Formula & Space group & Case & expt. & Theory & Remark & Result \\
\hline
Sn$_2$CuAu & P-3m1 & uniaxial [1-100] strain of -1.5% & - & DFT-PBE & - & average DOS within approximately ±0.2 eV of the Fermi level 0.343 states/eV per atom; average Fermi velocity 11.03 10⁵ m/s; longitudinal stress in uniaxial tension (+) or compression (−) -0.555 GPa \\
Mn$_2$OSe & R-3m & in the unit cell of Fe$_2$OSe & - & DFT-PBEsol & - & average DOS within approximately ±0.2 eV of the Fermi level 0.484 states/eV per atom; average Fermi velocity 3.355 10⁵ m/s; spin polarization around the Fermi energy -24.33 %; maximum atom-resolved spin moment 3.552 μ_B \\
PtBaSi$_3$ & I4mm & uniaxial [001] strain of -0.5% & - & PW91 & - & average DOS within approximately ±0.2 eV of the Fermi level 0.340 states/eV per atom \\
Cu$_5$Co$_3$Ru$_2$ & P-6m2 & +2% biaxial strain parallel to (10-10) & - & DFT (LDA) & - & average DOS within approximately ±0.2 eV of the Fermi level 0.934 states/eV per atom; spin polarization around the Fermi energy -13.19 %; maximum atom-resolved spin moment 1.244 μ_B \\
CuIrTi$_2$ & P4/mmm & - & - & DFT-PBEsol & - & average DOS within approximately ±0.2 eV of the Fermi level 0.910 states/eV per atom; average Fermi velocity 2.092 10⁵ m/s \\
bcc elemental tantalum & - & - & - & DFT-PBE & - & average DOS within approximately ±0.2 eV of the Fermi level 1.342 states/eV per atom; average Fermi velocity 5.908 10⁵ m/s \\
tistarite (dititanium trioxide) & - & - & - & DFT (r2SCAN) & doubtful & average DOS within approximately ±0.2 eV of the Fermi level 0.354 states/eV per atom \\
B2 NiAl & Pm-3m & +1.5% biaxial strain in the (111) plane, other dimensions held & - & DFT (LDA) & - & average DOS within approximately ±0.2 eV of the Fermi level 0.407 states/eV per atom; average Fermi velocity 7.101 10⁵ m/s; strain energy 7.359 meV per atom; avg. in-plane stress (+ = tension) 6.548 GPa \\
IrPtSi$_2$ & Pmn2$_1$ & +1% biaxial strain parallel to (001) & - & DFT-PBE & - & average DOS within approximately ±0.2 eV of the Fermi level 0.145 states/eV per atom; strain energy 3.095 meV per atom; avg. in-plane stress (+ = tension) 3.254 GPa \\
CuNiRu & I4mm & uniaxial [100] strain of +0.5% & - & DFT-PBE & - & average DOS within approximately ±0.2 eV of the Fermi level 1.283 states/eV per atom; average Fermi velocity 2.731 10⁵ m/s; strain energy 0.205 meV per atom; longitudinal stress in uniaxial tension (+) or compression (−) 0.916 GPa \\
LaAgPb5 & P4/mmm & +0.75% biaxial strain in the (001) plane & - & DFT-PBEsol & - & average DOS within approximately ±0.2 eV of the Fermi level 0.450 states/eV per atom; avg. in-plane stress (+ = tension) 0.257 GPa \\
Al$_2$TaZr$_3$C$_2$ & P3m1 & uniaxial [0001] strain of +1.5% & - & PW91 & - & average DOS within approximately ±0.2 eV of the Fermi level 0.357 states/eV per atom; strain energy 2.020 meV per atom; longitudinal stress in uniaxial tension (+) or compression (−) 2.846 GPa \\
tetrataenite (FeNi) & - & uniaxial [001] strain of +2% & unstrained FeNi (alloy, Fm-3m): ordered moment = 2.6 μB (for Fe, neutron diffuse scattering) & DFT (LDA) & - & average DOS within approximately ±0.2 eV of the Fermi level 0.774 states/eV per atom; average Fermi velocity 3.787 10⁵ m/s; spin polarization around the Fermi energy -6.17 %; maximum atom-resolved spin moment 2.259 μ_B; strain energy 2.979 meV per atom; longitudinal stress in uniaxial tension (+) or compression (−) 4.685 GPa \\
PbAg$_2$ & Fm-3m & in the unit cell of Mg$_2$Pb & - & DFT (r2SCAN) & - & average DOS within approximately ±0.2 eV of the Fermi level 0.422 states/eV per atom; average Fermi velocity 9.766 10⁵ m/s \\
NaCl-type tin antimonide & - & - & - & DFT (r2SCAN) & - & average DOS within approximately ±0.2 eV of the Fermi level 0.376 states/eV per atom; average Fermi velocity 14.67 10⁵ m/s \\
Rh$_5$Mo & Cm & - & - & DFT-PBE & - & average DOS within approximately ±0.2 eV of the Fermi level 1.073 states/eV per atom \\
ordered Sn$_{0.5}$Ge$_{2.5}$C & P3m1 & - & - & optB86b-vdW & - & average DOS within approximately ±0.2 eV of the Fermi level 0.239 states/eV per atom \\
Ni$_3$ZrGeSi$_3$ & Pm & in the unit cell of TiNi$_3$GeSi$_3$ & - & DFT-PBEsol & - & average DOS within approximately ±0.2 eV of the Fermi level 0.540 states/eV per atom \\
caesium copper trichloride & P6$_3$/mmc & - & CsCuCl3 (P6122): ordered moment = 0.58 μB (for Cu, at 4.2 K, by neutron diffraction, on a single crystal) & DFT-PBEsol & - & average DOS within approximately ±0.2 eV of the Fermi level 0.754 states/eV per atom; spin polarization around the Fermi energy -88.11 %; maximum atom-resolved spin moment 0.536 μ_B \\
Mo$_3$Nb & Cmmm & - & - & TPSS & - & average DOS within approximately ±0.2 eV of the Fermi level 0.493 states/eV per atom; average Fermi velocity 7.187 10⁵ m/s \\
ordered Na$_{0.5}$Li$_{0.5}$Te & P6$_3$/mmc & -1.5% biaxial strain parallel to (0001) & - & DFT-PBEsol & doubtful & average DOS within approximately ±0.2 eV of the Fermi level 0.078 states/eV per atom \\
ordered Zr$_{0.5}$Hf$_{0.5}$Cl$_3$ & P-31m & - & - & optB88-vdW & doubtful & average DOS within approximately ±0.2 eV of the Fermi level 0.249 states/eV per atom \\
Ru & Fm-3m & - & Ru (P63/mmc): shear modulus = 176 GPa, Young's modulus = 414 GPa (annealed) & DFT-PBE & - & average DOS within approximately ±0.2 eV of the Fermi level 1.130 states/eV per atom; average Fermi velocity 6.588 10⁵ m/s; Voigt–Reuss–Hill shear modulus 182.3 GPa; Young's modulus (Voigt–Reuss–Hill average) 457.4 GPa; elastic stiffness constant C$_{11}$ 467.9 GPa; elastic stiffness constant C$_{12}$ 232.0 GPa \\
Mg2PbP2 & P-4m2 & - & - & SCAN & - & average DOS within approximately ±0.2 eV of the Fermi level 0.340 states/eV per atom \\
MoTaV$_2$C$_4$ & C2/m & - & - & DFT-PBEsol & - & average DOS within approximately ±0.2 eV of the Fermi level 0.456 states/eV per atom \\
AlCuNiCo & I-4m2 & - & - & DFT (LDA) & - & average DOS within approximately ±0.2 eV of the Fermi level 1.234 states/eV per atom; average Fermi velocity 1.777 10⁵ m/s; spin polarization around the Fermi energy -51.93 %; maximum atom-resolved spin moment 0.494 μ_B \\
PdPtCo$_2$ & Cmmm & uniaxial [001] strain of -2% & - & DFT-PBE & - & average DOS within approximately ±0.2 eV of the Fermi level 1.139 states/eV per atom; average Fermi velocity 3.277 10⁵ m/s; spin polarization around the Fermi energy -68.25 %; maximum atom-resolved spin moment 1.899 μ_B; longitudinal stress in uniaxial tension (+) or compression (−) -6.792 GPa \\
TiKS$_2$ & R-3m & -3% biaxial strain parallel to (11-20) & - & DFT-PBEsol & - & average DOS within approximately ±0.2 eV of the Fermi level 0.492 states/eV per atom; average Fermi velocity 2.188 10⁵ m/s; spin polarization around the Fermi energy 45.36 %; maximum atom-resolved spin moment 0.742 μ_B \\
TlCu$_2$Se$_2$ & I4/mmm & - & - & DFT-PBEsol & - & average DOS within approximately ±0.2 eV of the Fermi level 0.450 states/eV per atom; direction-averaged Drude plasma frequency 3.327 eV; Drude ħω_p (ab-plane component) 3.728 eV; bare c-axis plasma frequency ω$_p$,c 2.328 eV; bulk resistivity × MFP, directional mean 20.66 10⁻¹⁶ Ω m²; in-plane ρλ product 16.26 10⁻¹⁶ Ω m² \\
SbB$_3$N$_4$ & Pmm2 & - & - & GFN1-xTB (tight binding) & - & average DOS within approximately ±0.2 eV of the Fermi level 0.322 states/eV per atom \\
IrCu & R-3m & started as C2/m & - & DFT (r2SCAN) & doubtful & average DOS within approximately ±0.2 eV of the Fermi level 1.053 states/eV per atom \\
LaGeGa & I-4m2 & in the unit cell of LaGeSi & - & DFT-PBEsol & - & average DOS within approximately ±0.2 eV of the Fermi level 0.394 states/eV per atom \\